Simulation summary

Au2 Pt1 Zn1 in P4/mmm, #123 / r2SCAN / resistivity times mean free path along worst axis 35.2 ×10⁻¹⁶ Ω m²
Ba3 Sb4 Sc2 in C2/m, #12 / r2SCAN+rVV10 / mean Bader basin volume (Ba) 30.8 Å³ / mean Bader basin volume (Sc) 14.3 Å³ / mean Bader basin volume (Sb) 53.5 Å³
N2 Sr1 Ti1 in P4/nmm, #129 / r2SCAN / hole mass (in the ab plane) 0.43 m_e / hole mass (along c) 2.6 m_e
TiWP in P-62m / r2SCAN / unscreened plasma energy of free electrons 2.62 eV / least unscreened plasma energy over polarisations 2.23 eV / lowest plasmon 22.43 eV / sunlight absorbed by an opaque piece 44 % / daylight through a 10 nm film 12 % / width of hyperbolic range 0.00 eV
Al1 Cu1 S1 Se1 in I2₁2₁2₁, #24 / r2SCAN / mean Bader basin volume (Cu) 14.5 Å³ / mean Bader basin volume (Al) 5.8 Å³ / mean Bader basin volume (Se) 31.6 Å³ / mean Bader basin volume (S) 27.8 Å³
Er2 Mn12 P7 in P-6, #174 / r2SCAN (remark: 4f moments left out) / log moment slope with log volume 1.36 / hydrostatic bulk modulus 88.8 GPa
Ba2 Se4 Si1 in Ama2, #40 / r2SCAN+rVV10 / electron mass (along c) 0.43 m_e / electron mass (along a) 0.68 m_e / electron mass (along b) 0.94 m_e
La1 Sr7 in Fm-3m, #225 / r2SCAN / permittivity at 633 nm (ε1) -6.8 / permittivity at 633 nm (ε2) 10
In4 O12 Sn3 in P-1, #2 / r2SCAN / distance to the next valence band 0.01 eV
Pd2 Se2 Y7 in Imm2, #44 / r2SCAN / magnetisation 0.068 T / spin polarisation at Fermi level 29 %
Eu5 Ge3 in I4/mcm, #140 / r2SCAN / states at the Fermi level 0.96 per eV per atom
rubicline (RbAlSi₃O₈) / r2SCAN / theoretical band gap 5.66 eV
Ba2 La1 O6 Pu1 in P2₁/c, #14 / r2SCAN+U / field gradient Vzz (Ba) -8.32 ×10²¹ V/m² / field gradient's asymmetry (Ba) 0.07 / quadrupole coupling size (Ba) 47.5 MHz / highest NQR line (Ba) 23.8 MHz / field gradient Vzz (La) 3.26 ×10²¹ V/m² / field gradient's asymmetry (La) 0.80
Mo6 V1 in R-3m, #166 / r2SCAN / absorption of a small sphere in water (400 to 700 nm) 9.3 μm²/μm³ / absorption of a small sphere in water (700 to 1350 nm) 3.8 μm²/μm³
Nb14 Ta1 Zr1 in Cmmm, #65 / r2SCAN / colour CIELAB (L*) 78 / colour CIELAB (a*) 2 / colour CIELAB (b*) -2 / colour CIELAB (C*) 3
F12 Ga3 K2 Na1 in R-3m, #166 / r2SCAN / energy above hull 28 meV/atom / cohesive energy 4.20 eV/atom / density 3.39 g/cm³
Al3 La5 Sr1 in P6₃/mcm, #193 / r2SCAN / plasma frequency 2.28 eV / rms Fermi velocity 2.59 ×10⁵ m/s / resistivity times mean free path 25.9 ×10⁻¹⁶ Ω m² / lowest plasma frequency 1.90 eV / highest plasma frequency 2.90 eV / resistivity times mean free path along best axis 15.0 ×10⁻¹⁶ Ω m²
Ca2 Ga1 Sn1 in P2₁/m, #11 / r2SCAN / plasma frequency 2.61 eV / rms Fermi velocity 4.48 ×10⁵ m/s / resistivity times mean free path 34.7 ×10⁻¹⁶ Ω m² / lowest plasma frequency 1.47 eV / highest plasma frequency 3.51 eV / resistivity times mean free path along best axis 21.1 ×10⁻¹⁶ Ω m²
Sr2CuO3 in Immm / HSE06 / theoretical band gap 3.13 eV [measured: band gap = 1.5 eV (single-chain cuprate)]
Br6 In1 Li1 U1 in P-31c, #163 / r2SCAN+U / electrons per atom (filled shells, In 5s) 1.9 / band centre from the valence band top (filled shells, In 5s) -2.46 eV / electrons per atom (filled shells, In 5p) 0.7 / electrons per atom (filled shells, U 6d) 2.2 / electrons per atom (filled shells, U 5f) 2.8 / band centre from the valence band top (filled shells, U 5f) -1.34 eV
devitrite (Na₂Ca₃Si₆O₁₆) / HSE06 / theoretical band gap 6.09 eV
F6 K2 Np1 Rb1 in P2₁/c, #14 / r2SCAN / theoretical least direct gap 1.05 eV / theoretical band gap with spin-orbit coupling 0.72 eV
Ca2 Se3 Sn1 in P-3m1, #164 / r2SCAN / r2SCAN gap without the coupling 1.65 eV
Nb1 Pd4 in I4/m, #87 / r2SCAN (remark: metallic, and in good metals electrons carry most of the heat) / electronic thermal conductivity by Wiedemann Franz at 300 K 30 W/(m K) / bulk over shear modulus 2.87 / longitudinal sound speed 5.15 km/s / transverse sound speed 2.51 km/s / mean sound speed 2.82 km/s / Debye temperature 339 K / minimum lattice thermal conductivity 0.92 W/(m K)
TbScGe2O7 in C2 / HSE06 (remark: 4f levels left out) / theoretical least direct gap 5.87 eV
Cu1 K2 Te4 V1 in Fddd, #70 / r2SCAN+rVV10 / formation energy -0.70 eV/atom
Au1 C2 S1 V4 in P-6m2, #187 / r2SCAN / mean Bader basin volume (V) 8.6 Å³ / mean Bader basin volume (Au) 21.7 Å³ / mean Bader basin volume (C) 11.0 Å³ / mean Bader basin volume (S) 16.3 Å³
La1 Si1 Tc1 in P4/nmm, #129 / r2SCAN / electrons per atom (filled shells, La 5d) 2.2 / band centre from the Fermi level (filled shells, La 5d) -2.19 eV / electrons per atom (filled shells, La 4f) 0.2 / band centre from the Fermi level (filled shells, La 4f) -1.64 eV / electrons per atom (filled shells, Tc 4d) 6.3 / band centre from the Fermi level (filled shells, Tc 4d) -2.07 eV
Sc6PtAs2Se3 in C2/m / r2SCAN / shear modulus 47.7 GPa / Young's modulus 121 GPa / Poisson ratio 0.27 / density 5.73 g/cm³ / hydrostatic bulk modulus 86.9 GPa / universal anisotropy index 0.64
H3 Ni1 Ti1 in Cmcm, #63 / r2SCAN / colour CIELAB (L*) 75 / colour CIELAB (a*) -1 / colour CIELAB (b*) 10 / colour CIELAB (C*) 10
La2 S7 Th2 in Imm2, #44 / r2SCAN / electron effective mass 0.61 m_e
Ga3 Ni1 V12 in Pmmm, #47 / r2SCAN / formation energy -0.22 eV/atom